Computed values

Compound & Space group & measured & Method & Result \\
\hline
BeTe & P-3m1 & BeTe (F-43m): refractive index = 2.65 (at 589 nm), electronic permittivity = 6.9 & r²SCAN+rVV10 shifted to the HSE06 gap & refractive index in the long-wavelength limit 2.59; optical dielectric constant 6.69; index of refraction n for 589 nm light 2.73; Δn(λ → ∞) 0.043; birefringence value (Δn) at λ = 589 nm 0.057; V_d 15 \\
Tl3NdAc2Te6 & C2/m & - & r²SCAN+rVV10 shifted to the HSE06 gap & refractive index in the long-wavelength limit 2.88; optical dielectric constant 8.27; index of refraction n for 589 nm light 3.31; Δn(λ → ∞) 0.003; birefringence value (Δn) at λ = 589 nm 0.022; photon energy hν at the 1 per micron onset of direct absorption 2.38 eV \\
NbSeS & R3m & - & r²SCAN+rVV10 shifted to the HSE06 gap & refractive index in the long-wavelength limit 4.46; optical dielectric constant 19.9; index of refraction n for 589 nm light 2.95; Δn(λ → ∞) 1.860; birefringence value (Δn) at λ = 589 nm 0.577; photon energy hν at the 1 per micron onset of direct absorption 0.70 eV \\
Bi3SCl7 & P3m1 & - & r²SCAN shifted to the HSE06 gap with spin–orbit coupling & refractive index in the long-wavelength limit 2.28; optical dielectric constant 5.18; index of refraction n for 589 nm light 2.45; Δn(λ → ∞) 0.122; birefringence value (Δn) at λ = 589 nm 0.162; V_d 7.9 \\
P2S7 & P21/c & - & r²SCAN+rVV10 shifted to the HSE06 gap & refractive index in the long-wavelength limit 2.34; optical dielectric constant 5.47; index of refraction n for 589 nm light 2.49; Δn(λ → ∞) 0.296; birefringence value (Δn) at λ = 589 nm 0.362; V_d 11 \\
SrZr3O4F6 & Fm-3m & - & r²SCAN shifted to the HSE06 gap & refractive index in the long-wavelength limit 1.83; optical dielectric constant 3.35; index of refraction n for 589 nm light 1.85; V_d 56; photon energy hν at the 1 per micron onset of direct absorption 6.89 eV; calculated absorption onset energy minus bandgap 0.49 eV \\
ordered K1.5Na0.5ZrO3 & C2/m & - & r²SCAN shifted to the HSE06 gap & refractive index in the long-wavelength limit 1.83; optical dielectric constant 3.33; index of refraction n for 589 nm light 1.85; Δn(λ → ∞) 0.049; birefringence value (Δn) at λ = 589 nm 0.053; V_d 41 \\
C14H9IN4O2 & P21 & - & r²SCAN+rVV10 shifted to the HSE06 gap & refractive index in the long-wavelength limit 1.89; optical dielectric constant 3.59; index of refraction n for 589 nm light 1.97; Δn(λ → ∞) 0.244; birefringence value (Δn) at λ = 589 nm 0.290; photon energy hν at the 1 per micron onset of direct absorption 2.79 eV \\